crystal & symmetry & system & expt. & functional & volume [Å³/atom] \\
\hline
ilmenite-type MnGeO$_3$ & R$\bar{3}$ & - & MnGeO3 (Pbca): volume = 12.20 Å³/atom (diffraction) & PBEsol & 10.4 \\
PbLa$_2$GeO$_6$ & I4/m & - & - & PBE & 14.6 \\
Ni$_6$GeSi$_2$ & P$\bar{6}$2m & - & - & PBE & 11.4 \\
Ni$_6$NbHf & P$\bar{6}$m2 & - & - & MACE-MPA-0 (machine-learned potential) & 12.7 \\
Sn$_3$Si$_5$ & Cm & - & - & PET-MAD-S 1.6 (machine-learned potential) & 25.2 \\
ZrSiO$_4$ & C2 & - & ZrSiO4 (I41/amd): volume = 10.94 Å³/atom (diffraction) & PBE & 23.7 \\
PtHfSi$_2$ & Pmn2$_1$ & - & - & PBE & 15.7 \\
GeSi$_5$ & P3m1 & at 3 GPa & - & PBEsol & 19.9 \\
PtOTe & P3m1 & - & - & PBE+rVV10L & 16.6 \\
orthorhombic BaBr$_2$ & - & - & volume = 33.90 Å³/atom (diffraction) & SevenNet-0+D3(BJ) (machine-learned potential) & 34.1 \\
cubic WO$_3$ & - & -1.6% biaxial strain in the (111) plane & unstrained WO3 (P21/c): volume = 13.22 Å³/atom (diffraction) & PBE & 13.9 \\
NbTiSi$_4$ & F222 & +0.8% uniaxial strain along [100] & - & PBEsol & 14.2 \\